compound	space group	system	theory	remark	result	measured
V2MgO6	C2/m	neutral H interstitial defect, 27-atom simulation cell	PBEsol	-	calculated widest band gap in the vicinity of the Fermi level 2.444 eV; calculated electronic gap between occupied and empty levels 0.089 eV	-
ε-FeSi	P2_13	-	rSCAN	-	calculated widest band gap in the vicinity of the Fermi level 0.234 eV; calculated electronic gap between occupied and empty levels 0.234 eV	band gap = 0.06 eV (cubic, single crystal, electrical resistivity)
Ga3P2As	Cm	neutral antisite P on the As sublattice (site 2 of 2), 36-atom simulation cell	HSE06	-	calculated widest band gap in the vicinity of the Fermi level 2.178 eV; calculated electronic gap between occupied and empty levels 2.178 eV	-
ordered Sn0.5Ge0.5O2	P-42_1m	vanadium incorporated on the Sn sublattice, 25% V doping	HSE06	doubtful	calculated widest band gap in the vicinity of the Fermi level 3.095 eV	-
BiSbSeTe2	-	2D form	HSEsol	-	calculated widest band gap in the vicinity of the Fermi level 1.010 eV; calculated electronic gap between occupied and empty levels 1.010 eV	-
Cd3SeS2	Cmc2_1	-	r2SCAN+D3(BJ)	-	calculated widest band gap in the vicinity of the Fermi level 1.433 eV; calculated electronic gap between occupied and empty levels 1.433 eV	-
ordered Cd0.5Zn0.5S0.125Te0.875	P1	neutral vacant Zn site (site 2 of 4), 32-atom simulation cell	PBE	-	calculated widest band gap in the vicinity of the Fermi level 0.923 eV; calculated electronic gap between occupied and empty levels 0.000 eV	-
BaCl2	Pnma	neutral vacant Ba site, 24-atom simulation cell	HSE06@PBE	doubtful	calculated widest band gap in the vicinity of the Fermi level 3.633 eV	-
GeSb2Se2Te2	-	neutral antisite Sb on the Ge sublattice in a sheet, 28-atom simulation cell	rVV10	-	calculated widest band gap in the vicinity of the Fermi level 0.645 eV; calculated electronic gap between occupied and empty levels 0.000 eV	-
Al3La3N2O6	Cm	-	HSE06@PBE	-	calculated widest band gap in the vicinity of the Fermi level 3.733 eV; calculated electronic gap between occupied and empty levels 3.733 eV	-
LiNbO3-type TaLiO3	-	-	AM05	-	calculated widest band gap in the vicinity of the Fermi level 3.754 eV; calculated electronic gap between occupied and empty levels 3.754 eV	band gap = 4.7 eV
MnBi2Se4	P-1	neutral Se vacancy (site 3 of 4), 28-atom cell	HSE06	not the ground state	calculated widest band gap in the vicinity of the Fermi level 0.859 eV; calculated electronic gap between occupied and empty levels 0.859 eV; cell spin magnetic moment 20 μ_B; max. atomic spin moment ms 4.380 μ_B	-